Simulation summary

DD-RSH-CAM gives IrRbK2H6 (space group Fm-3m, no. 225) a calculated electronic band gap of 6.71 eV. HSEsol gives Ga2Cu2ScY (space group P-3m1, no. 164) a calculated electronic band gap of 0.00 eV. HSE06+D3(BJ) predicts that LiSe8 (space group P-1, no. 2) has a calculated electronic band gap of 0.00 eV. DFT (PBEsol) predicts that Pt8Re (space group I4/mmm, no. 139) has a calculated electronic band gap of 0.00 eV. hybrid DFT (HSE06) gives Ga3P2Sb (space group P3m1, no. 156) a calculated electronic band gap of 0.52 eV. Measurements on Ga3P2Sb (alloy, F-43m) find a band gap of 1.65 eV (film). HSEsol gives ZrLiSe2 (space group P-3m1, no. 164) (-1.5% [0001] uniaxial strain) a calculated electronic band gap of 0.00 eV. hybrid DFT (HSE06) predicts that SnSi3 (space group C2/m, no. 12) has a calculated electronic band gap of 0.58 eV. BLYP+D3 gives BaSi6N8O (space group Imm2, no. 44) ((001) biaxial strain, ε_∥ = -3.6%, ε_⊥ = 0) a calculated electronic band gap of 4.41 eV. DD-RSH-CAM gives Cd2Li2Cs2Te3Se (space group C2, no. 5) a calculated electronic band gap of 2.94 eV. mTASK gives SnPt2Ba2SbGe4 (space group Amm2, no. 38) a calculated electronic band gap of 0.00 eV. hybrid DFT (HSE06) predicts that γ-Mg2GeO4 has a calculated electronic band gap of 5.21 eV. Experiment gives Mg2GeO4 (spinel, Fd-3m) an optical gap of 5.1 eV (film, spectroscopic ellipsometry). hybrid DFT (HSE06) predicts that MoGaO4 (space group I41md) has a calculated electronic band gap of 1.98 eV. WC gives NiSrSi (space group P4/nmm, no. 129) (+1% (001) biaxial strain) a calculated electronic band gap of 0.00 eV. optB86b-vdW predicts that LuYLa2O6 (space group P2_1/c, no. 14) has a calculated electronic band gap of 4.25 eV. DFT (r2SCAN) gives Zn2CaGe2 (space group C2/m, no. 12) (lattice parameters set to SrZn2Ge2 values) a calculated electronic band gap of 0.00 eV. r2SCAN+rVV10 gives In3PtLa (space group I4mm, no. 107) a calculated electronic band gap of 0.00 eV.